Computed values

Compound & Symmetry & Case & Functional & Remark & Result & measured \\
\hline
(010)-oriented K$_{2}$PbSSe surface & P2$_{1}$/m & thickness t = 4.3 Å & MVS & - & E$_{vac}$ − E$_{CBM}$ 1.1 eV & - \\
barium metaniobate & Pbam & lead replacing niobium, with 25% lead & LDA & doubtful: the moment doesn't fit the electron count, so bands are partly filled on this k-mesh & theoretical max. energy gap near E$_{F}$ 1.210 eV; theoretical energy gap between occupied and unoccupied states 0.000 eV & undoped BaNb2O6 (C2221): band gap = 3.84 eV (powder, diffuse reflectance) \\
Cs$_{2}$RbScF$_{6}$ & Fm$\bar{3}$m & - & SevenNet-0 (machine-learned potential) & - & formation energy per atom -3.3 eV/atom & - \\
(100)-oriented ScPtCu surface & I4mm & thickness t = 8.4 Å & HSEsol & - & theoretical bandgap energy 0.0 eV & - \\